Computed values

Q: What does HSE06 give for zinc-blende CuCl (uniaxial [001] strain of -1%)?
A: The theoretical band gap is 2.43 eV.
Measurements on unstrained CuCl (F-43m) find a band gap of 3.39 eV (low temperature, exciton energy plus binding energy, exciton spectroscopy).

Q: What does HSE06@PBE give for Sn4S5Se3 [No. 8] (uniaxial [100] strain of +0.8%)?
A: The theoretical band gap is 1.19 eV.
When unstrained SnS1.25Se0.75 (alloy, P-3m1) is measured, the optical gap is 1.71 eV (300 K, piezoreflectance).